B4 Pt1 Rh3 in C222, #21
functional: r²SCAN
density: 8.651 g/cm^3
average nearest-neighbor distance: 1.938 angstrom
cell length a: 5.382 angstrom
b lattice parameter: 7.254 angstrom
cell length c: 5.379 angstrom
mean nearest-neighbour (NN) distance of platinum for a coordination number of 4: 2.140 angstrom

ZrGe3S2Se6 in Pm
functional: r2SCAN+D3(BJ)
density: 4.994 g/cm^3
average nearest-neighbor distance: 2.490 angstrom
cell length a: 6.322 angstrom
b lattice parameter: 3.558 angstrom
cell length c: 12.52 angstrom
β angle of the conventional unit cell: 90.47 °

Ga2 O3 in R3m, #160
functional: r²SCAN
density: 6.064 g/cm^3
average nearest-neighbor distance: 1.946 angstrom
cell length a: 3.151 angstrom
cell length c: 17.91 angstrom
d_min(Ga–any atom): 1.820 angstrom
expt.: Ga2 O3 (α (corundum), R-3c): density = 6.4762 g/cm³ (297 K, X-ray density)

calcite-type ScBO₃
functional: r²SCAN
density: 3.418 g/cm^3
average nearest-neighbor distance: 1.530 angstrom
cell length a: 4.775 angstrom
cell length c: 15.32 angstrom
mean nearest-neighbour (NN) distance of scandium for a coordination number of 6: 2.132 angstrom
expt.: density = 3.47 g/cm³ (calcite, X-ray), a = 4.759, c = 15.321 Å